1. CdGeSe2 in P-6m2: r2SCAN+rVV10 (remark: doubtful: it includes the strain energy of another functional's geometry) E_form -0.15 eV per atom
2. BaO in P4/nmm: DFT (LDA) E_form -2.74 eV per atom [experimental value: BaO (Fm-3m): formation enthalpy -553.5 kJ/mol]
3. Na3Cu5O4 in Cm: MACE-MPA-0 (machine-learned potential) E_form -0.86 eV per atom
4. GeSSe in P3m1: DFT (LDA) (remark: doubtful: it includes the strain energy of another functional's geometry) E_form -0.22 eV per atom
5. ZrTe2 in Pa-3: rVV10 E_form -0.58 eV per atom [experimental value: ZrTe2 (P-3m1): formation enthalpy -294.1 kJ/mol (powder, 298.15 K, fluorine combustion calorimetry)]
6. Na2Se3 in Cmc21: PET-OMat-S (machine-learned potential) E_form -0.66 eV per atom
7. Pb2HfSnO6 in I4mm: DFT (LDA) (remark: doubtful: it includes the strain energy of another functional's geometry) E_form -2.27 eV per atom
8. TaTi2IrO8 in Pmmm: BLYP (remark: doubtful: it includes the strain energy of another functional's geometry) E_form -2.60 eV per atom
9. Mn7FeNi8 in Fmmm: revPBE (remark: doubtful: it includes the strain energy of another functional's geometry) E_form -0.07 eV per atom
10. HfMoAs4 in Cm: revPBE (remark: doubtful: it includes the strain energy of another functional's geometry) E_form -0.42 eV per atom
11. Ga5AlN6 in R3: MACE-MPA-0 (machine-learned potential) E_form -0.69 eV per atom
12. NbMo2 in P-3m1: DFT (r2SCAN) E_form 0.31 eV per atom
13. ordered CdS0.5Se0.5 in P3m1: PET-OMAD-S (machine-learned potential) E_form -0.59 eV per atom
14. ordered Nb0.25Ta0.75 in Cmmm: SevenNet-l3i5 (machine-learned potential) E_form 0.00 eV per atom
15. Mn3NiN in P4/mmm: DFT-PBE (remark: doubtful: it includes the strain energy of another functional's geometry) E_form -0.13 eV per atom
16. La2Ni5Si4 in Fmmm: DFT-PBE E_form -0.67 eV per atom
17. Sr2GaNbO6 in P4/mmm: DFT (LDA) E_form -3.10 eV per atom
18. In3AsSb2 in I-4m2: DFT-PBE (remark: doubtful: it includes the strain energy of another functional's geometry) E_form -0.15 eV per atom
19. Co2Pd2SiGe in P3m1: DFT-PBEsol E_form -0.34 eV per atom
20. ordered Mg0.5Cd0.5S in R-3m: PBE+D3(BJ) E_form -1.11 eV per atom
21. Li2TaNbO6 in R-3: DFT (LDA) (remark: doubtful: it includes the strain energy of another functional's geometry) E_form -2.99 eV per atom
22. W3Ag in P2/m: DFT-PBEsol E_form 0.46 eV per atom
23. SnAl4 in I4/mmm: DFT-PBE E_form 0.10 eV per atom
24. AgFeRhF6 in P42nm: PBE+U E_form -1.94 eV per atom
25. PbGeAs2 in R3m: PBE+D3(BJ) E_form 0.16 eV per atom
26. YCr4Fe8 in I4/mmm: DFT-PBE E_form 0.00 eV per atom
27. Ti2N in R-3m: PET-OMAD-S (machine-learned potential) E_form -1.46 eV per atom [experimental value: Ti2N (P42/mnm): formation enthalpy -397.4 kJ/mol (handbook value quoted as experimental)]
28. SnGe2Sb2Te6 in R3m: PET-OMat-S (machine-learned potential) (remark: doubtful: it includes the strain energy of another functional's geometry) E_form -0.12 eV per atom
29. Sr2TiIrS6 in I4/m: LAK (remark: doubtful: it includes the strain energy of another functional's geometry) E_form -1.36 eV per atom
30. Sb2Ga2PAs3 in R3m: DFT (r2SCAN) (remark: doubtful: it includes the strain energy of another functional's geometry) E_form -0.02 eV per atom
31. HfTi2N3 in P-3m1: PET-OMat-S (machine-learned potential) E_form -1.77 eV per atom
32. MgZnSc4O8 in F-43m: DFT (r2SCAN) E_form -3.41 eV per atom